DFT results

With DFT-r2SCAN, we obtain for BaSn₂ [P6/mmm] an atomic volume of 36.1 Å3/atom. When BaSn2 (P-3m1) is measured, the volume is 34.65 Å³/atom (293 K, diffraction).